Calculated properties

MACE-MPA-0 (machine-learned potential) run on Hf2SiN4 (Fd-3m) finished: volume = 11.5 Å³/atom
PBE run on Ir3RuSi8 (C2/m) (remark: doubtful: it includes the strain energy of another functional's geometry) finished: formation energy = -0.42 eV/atom
TASK run on beta-GaS finished: theoretical smallest direct gap = 2.977 eV; vs experimental value: smallest direct gap = 3.05 eV
PBE run on HgCdSSe (R3m), at 2 GPa finished: lowest optical phonon at the zone centre (negative if imaginary) = 24.19 cm⁻¹
LDA run on Cd2STe (P-4m2) finished: volume = 28.7 Å³/atom
PBE run on Ge-I, at 8 GPa finished: bulk modulus = 95 GPa; vs experimental value: Ge (Fd-3m) at ambient pressure: bulk modulus = 77.2 GPa
optB88-vdW run on SnPbCTe (R3m) (remark: doubtful) finished: density of states within about 0.2 eV of the Fermi level = 0.230 states/eV per atom
WC run on HfFe2BaO6 (R32) (remark: not the ground state) finished: density of states within about 0.2 eV of the Fermi level = 0.497 states/eV per atom, spin polarisation near the Fermi level = -51.87 %, largest spin moment on one atom = 3.324 μB